DFT results

Cl4Co4OS3 [P3m1], keeping the Ir4S3OCl4 lattice | LDA | net spin moment 0.00 Bohr magnetons per atom
Co3Fe2Sn [P-3m1], keeping the Fe2Co3Ge lattice | rSCAN | net spin moment 1.79 Bohr magnetons per atom
AgNi [Pm-3m] | r²SCAN+SOC | net spin moment 0.17 Bohr magnetons per atom
L12 FePd3 [Pm-3m], at 10 gigapascals | MS-PBEl | net spin moment 1.11 Bohr magnetons per atom [experiment: FePd3 (Pm-3m) at ambient pressure: saturation moment per atom 1.1 μB (magnetic induction)]
FeLiO2 [C2/m] | HSE06 | net spin moment 1.25 Bohr magnetons per atom
MgMn3Se2Te2 [P3m1], at 8 gigapascals | PBEsol | net spin moment 1.14 Bohr magnetons per atom
Mn3Ir [Pm-3m] | r2SCAN | net spin moment 3.12 Bohr magnetons per atom
CoIn [Pm-3m] | HSE06 | net spin moment 0.87 Bohr magnetons per atom
CuCl3 [C2/m], -3.6% uniaxial strain along [001] | EV93 | net spin moment 0.00 Bohr magnetons per atom
L12 GeMn3 [Pm-3m], biaxial ε∥ = +1%, (001) plane | mBEEF (remark: doubtful: the cells may be in different spin or electronic states, so their differences needn't come from the stated change) | net spin moment 1.77 Bohr magnetons per atom [experiment: unstrained GeMn3 (D0_22, I4/mmm): saturation moment per atom 0.23 μB (298 K, composition Mn3.4Ge)]
Mo2S6Sn [P-3m1], keeping the Hf2SnS6 lattice | LDA | net spin moment 0.00 Bohr magnetons per atom
TiMn2Ga [Fm-3m], +2.4% biaxial strain in the (001) plane, other dimensions held | r2SCAN (remark: doubtful) | net spin moment 1.26 Bohr magnetons per atom